1. rhombohedral MgSc2Pd4Sn [R-3m], (11-20)-oriented surface, 6.8 Å film: DFT-HSE06 computed band gap 0.00 eV
2. WRuNi2 [P4/mmm]: HSEsol computed band gap 0.00 eV
3. HfTaW2Si2 [Fmm2]: DFT-HSE06 computed band gap 0.00 eV
4. tetragonal CoPtCu2 [P4mm]: HISS computed band gap 0.00 eV
5. Sr2P2O7 [C2/m], (110) surface, 11.4 Å film: DFT-HSE06 computed band gap 5.65 eV
6. hexagonal Y6Ga2Al [P-62m], (10-10)-oriented surface, 20.2 Å film: HSE12s computed band gap 0.00 eV
7. YFeF6 [Fm-3m]: HISS computed band gap 6.57 eV
8. orthorhombic SrZnGa2 [Cmcm], (001)-oriented surface, 10.1 Å film: DFT-HSE06 computed band gap 0.00 eV
9. triclinic Cu3Nb2O8 [P-1], (001)-oriented surface, 11.5 Å film: r2SCAN+D3(BJ) (remark: not the ground state) computed band gap 0.83 eV [experiment: Cu3Nb2O8 (P-1): band gap = 2.5 eV (film, 145 nm, 295 K, UV-vis absorption edge)]
10. monoclinic ordered MgBr0.5I1.5 [Pm], nanosheet, 2 layers: HSEsol computed band gap 4.53 eV
11. strontium pyrovanadate, (110)-oriented film, about 12 Å thick (on the ordered crystal's own axes), with Se for the outermost O: DFT-HSE06 computed band gap 3.19 eV
12. monoclinic CaCrF5 [C2/c]: MN15 computed band gap 6.33 eV
13. monoclinic Bi2Sb4S4Te5 [Cm], nanosheet, 1 layer: HSE06+D3(BJ) computed band gap 0.95 eV
14. monoclinic HfVS2Se2 [Cm], nanosheet, 2 layers: HSE06+D3(BJ) computed band gap 0.00 eV
15. monoclinic KAlSe2 [C2/c]: MVS computed band gap 4.06 eV
16. triclinic B5P2AsSb2 [P1]: DFT-HSE06 computed band gap 1.57 eV